Calculated properties

PET-OMat-S (machine-learned potential) run on NaPSe3 (space group C2/m) finished: lowest q = 0 optical phonon frequency ν_opt (minus sign if imaginary) = 29.90 cm⁻¹
optB88-vdW run on NaGaO2 (space group I-42d) finished: mean atomic volume = 13.1 Å3/atom [lab value: NaGaO2 (Pna21): volume = 13.12 Å³/atom (diffraction)]
r2SCAN+rVV10 run on K2NaLiZn2O4 (space group Cm), on the lattice of Rb2NaLiZn2O4 finished: calculated electronic band gap = 2.02 eV
PBEsol run on B5P2As2Sb (space group R3m) finished: polycrystalline shear modulus in the Voigt-Reuss-Hill approximation = 125.0 GPa, Young's modulus (Voigt–Reuss–Hill average) = 289.2 GPa, second-order elastic constant C11 = 317.4 GPa, second-order elastic constant C12 = 56.50 GPa, second-order elastic constant C13 = 42.31 GPa
r2SCAN+D3(BJ) run on ZrWS4 (space group P2/m) finished: E_f = -1.19 eV per atom
PBEsol0 run on SrCaGe (space group F-43m) finished: lowest q = 0 optical phonon frequency ν_opt (minus sign if imaginary) = 141.5 cm⁻¹
HSE06 run on SnGeSi (space group P-3m1), +4.5% biaxial strain in the (0001) plane finished: N(E) within ~0.2 eV of E_F = 0.037 states/eV per atom
r2SCAN run on In5AlAs6 (space group P3m1) (remark: without LO-TO splitting) finished: ω_max(Γ) = 355 cm⁻¹
r2SCAN+D3(BJ)-ATM run on Ga3AlP2As2 (space group Amm2) (remark: doubtful: it includes the strain energy of another functional's geometry) finished: E_f = -0.52 eV per atom
GW (G0W0@r2SCAN) run on AlGeO3 (space group P-31m), at 10 GPa finished: calculated electronic band gap = 7.01 eV
HSE06 run on Ba2SrIn2As2P2 (space group Cm) finished: ρ_calc = 5.064 g/cm³, mean nearest-neighbour distance = 2.802 angstrom, a-axis length = 16.60 angstrom, cell length b = 4.292 angstrom, c lattice constant = 7.835 angstrom, lattice angle β of the conventional cell = 109.3 °
HSE06 run on MgSe (space group Cmc21) finished: calculated electronic band gap = 3.64 eV [lab value: MgSe (zincblende, F-43m): band gap = 4.0 eV]
HSE06 run on MgPd3Pt2 (space group P-3m1) finished: calculated electronic band gap = 0.00 eV
AM05 run on Sn3Ge2 (space group Imm2), at 0.5 GPa finished: N(E) within ~0.2 eV of E_F = 0.095 states/eV per atom
PET-OMAD-S (machine-learned potential) run on VMo2 (space group I4/mmm) finished: second-order elastic constant C44 = 58.34 GPa, isotropic Poisson ratio (VRH) = 0.348, polycrystalline longitudinal sound velocity = 6.017 km s⁻¹, polycrystalline shear wave velocity = 2.904 km s⁻¹, Debye temperature from elastic wave velocities = 398.8 K
PBEsol run on Mg2Cd2Se3Te (space group Pm) finished: hole conductivity effective mass (directional harmonic mean) = 0.296 m₀, polycrystalline shear modulus in the Voigt-Reuss-Hill approximation = 13.93 GPa, Young's modulus (Voigt–Reuss–Hill average) = 37.92 GPa, isotropic Poisson ratio (VRH) = 0.361, polycrystalline longitudinal sound velocity = 3.724 km s⁻¹
PET-OMat-S (machine-learned potential) run on SrAlZn2Si2 (space group P-3m1) finished: second-order elastic constant C11 = 75.66 GPa, second-order elastic constant C12 = 66.46 GPa, second-order elastic constant C13 = 33.51 GPa, second-order elastic constant C33 = 73.88 GPa, second-order elastic constant C44 = 20.80 GPa
LDA run on GeSb2Se2Te2 (space group R-3m), +2% biaxial strain in the (10-10) plane finished: mean atomic volume = 26.7 Å3/atom
rVV10 run on HRhS2 (space group Pmn21) finished: mean atomic volume = 16.3 Å3/atom
HSE06 run on InGa3As3Sb (space group Pm), on the lattice of InGa3P3Sb finished: lowest q = 0 optical phonon frequency ν_opt (minus sign if imaginary) = 33.07 cm⁻¹
PBEsol run on SnGeTe4 (space group P-42c) finished: mean atomic volume = 34.2 Å3/atom
PET-OMAD-S (machine-learned potential) run on Ba2SrWO6 (space group I4/m) finished: lowest q = 0 optical phonon frequency ν_opt (minus sign if imaginary) = -46.25 cm⁻¹
r2SCAN+D3(BJ) run on AsSeCl (space group P3m1), +1.5% biaxial strain in the (0001) plane finished: lowest q = 0 optical phonon frequency ν_opt (minus sign if imaginary) = 82.07 cm⁻¹
HSE06 run on Ba3SrCa4Sn4 (space group Pm) finished: mean atomic volume = 37.6 Å3/atom
HSE06+D3(BJ) run on Mg6TeS5 (space group Cm) (remark: without LO-TO splitting) finished: ω_max(Γ) = 416 cm⁻¹
LDA run on Zn4STe3 (space group Amm2) finished: mean atomic volume = 24.7 Å3/atom
PBEsol run on CdZnTe2 (space group Pmc21) finished: highest Γ-point phonon frequency of the simulation cell = 179.4 cm⁻¹
PBEsol run on MgZrZn2 (space group P4/mmm) finished: mean atomic volume = 17.3 Å3/atom
SevenNet-l3i5 (machine-learned potential) run on TiIrAl4 (space group Cmmm) finished: E_f = -0.45 eV per atom
HSE06 run on Cd2SnSiBi4 (space group I-4) finished: mean atomic volume = 35.8 Å3/atom
PBEsol run on Rb2K2BeAs2 (space group R-3m) finished: E_f = -0.37 eV per atom
r2SCAN run on paramontroseite VO2, +2.4% biaxial strain in the (010) plane, other dimensions held finished: magnetization M = 0.33 μ_B/atom